DFT results

Q: What does r²SCAN+SOC give for orthorhombic Mo2NiB2 (Immm)?
A: The atomic volume is 10 Å^3/atom.
As measured, Mo2NiB2 (Immm) has a volume of 10.23 Å³/atom (diffraction).

Task: estimate the DFT-r2SCAN result for orthorhombic CsLiAg2Br4 (I222).
Answer: formation energy from the elements -1.3 eV atom⁻¹

Task: estimate the DFT-PBEsol result for KLi2P (Fm-3m) (remark: without LO-TO splitting).
Answer: highest Γ-point phonon frequency 284 cm^-1

Q: What does DFT-r2SCAN give for layered perovskite Sr2TiO4 (shear strain of +3.6% between the [110] and [001] directions)?
A: The calculated E_g (direct) is 2.531 eV.

Task: estimate the r²SCAN+rVV10 result for cubic ZrMnCoGe (F-43m).
Answer: atomic volume 13 Å^3/atom

Q: What does optB88-vdW give for tetragonal MgCu2SiS4 (I-42m)?
A: The CBM effective mass is 0.24 m₀.

Task: estimate the DFT-r2SCAN result for monoclinic Mg2AgZn2Hg (C2/m) (under biaxial strain of +2.25% in the (001) plane, other dimensions fixed).
Answer: DOS within ~0.2 eV of E_F 0.266 states/eV per atom and mean biaxial stress (tension positive) 3.664 GPa

Task: estimate the DFT-PBEsol result for cubic Mn3ZnC (Pm-3m) (biaxial ε_∥ = -2.4%, (110) plane) (remark: without LO-TO splitting).
Answer: highest Γ-point phonon frequency 826 cm^-1